Computed values

| Formula | Symmetry | Case | Method | Remark | Calculated band-gap energy [eV] | experiment |
|---|---|---|---|---|---|---|
| BeSe | P-3m1 | on the lattice of BeS | r2SCAN+D3(BJ) | - | 2.9 | unstrained BeSe (F-43m): band gap 4.2 eV |
| silicon monotelluride | C2 | uniaxial strain ε = -0.5% along [100] | HSE06+D3 | - | 0.9 | unstrained SiTe (amorphous): optical gap 1.24 eV (mobility edge to mobility edge transition, pump-probe reflectivity) |
| C4H10N2O4 | P212121 | - | DD-r2SCANH | - | 9.1 | optical gap 5.1 eV (single crystal, UV-vis absorbance and diffuse reflectance edge) |
| t-zirconium dioxide | - | sheared by +0.75% between the [100] and [001] axes | r²SCAN | - | 4.6 | unstrained ZrO2 (tetragonal, P42/nmc): band gap 5.8 eV |
| SnGeSc4Te8 | R3m | - | PBEsol0 | - | 1.8 | - |
| Hf5CrCo4 | P4/mmm | - | HSE | - | 0.0 | - |
| CBrN | Pmmn | (010) biaxial strain, ε_∥ = +1.6%, ε_⊥ = 0 | DD-r2SCANH | - | 8.8 | - |
| Pb2HfZrO6 | Fm-3m | fixed Pb2HfTiO6 cell | r²SCAN | - | 2.9 | - |
| Sr3HfMn2O9 | P-3m1 | - | r²SCAN | - | 2.0 | - |
| CuGe2As3 | Cc | pressure: 0.5 GPa | HSE | - | 0.2 | - |
| C12H8N4O2 | C2/m | - | HISS | - | 2.3 | - |
| Zr2CrWTa4C8 | P-1 | -3% biaxial strain in the (001) plane | HSE | - | 0.0 | - |
| Ti2NbSnS8 | P2/m | - | HSE06+D3(BJ) | - | 0.0 | - |
| Zn2Si2PSb2As | C2 | +3% (001) biaxial strain | GGA-PBEsol | doubtful: the gap is so narrow that the bands may be crossed or inverted | 0.1 | - |
| Zr2AgNi3In2 | P-4m2 | uniaxial strain ε = +3% along [001] | r2SCAN+SOC | - | 0.0 | - |
| Pb3SnTe4 | C2/m | - | HSE | - | 0.9 | - |
| ordered Si0.5Ge0.25Sn0.25 | P2/m | (010) biaxial strain, ε_∥ = +1.5%, ε_⊥ = 0 | r2SCAN-L | - | 0.0 | - |
| niobium monotelluride | P63/mmc | - | DFT-LDA | - | 0.0 | - |
| Sc6TeO12 | R-3 | pressure: 4 GPa | HSE | - | 5.7 | - |
| NiMgAs | F-43m | - | HSE | - | 0.0 | - |
| MnFe4PdPt2 | Pmmm | on the lattice of MnFe4PdNi2 | PBEsol+DMFT | - | 0.0 | - |
| GeAt2 | P63mc | - | HSE | - | 1.8 | - |
| hafnium trisulfide | P21/m | - | HSE06+D3 | - | 1.9 | optical gap 1.95 eV (ZrSe3 type, diffuse reflectance spectroscopy) |
| Sr2GeO2Se2 | C2/m | fixed Sr2GeO2S2 cell | GGA-PBEsol | - | 1.6 | - |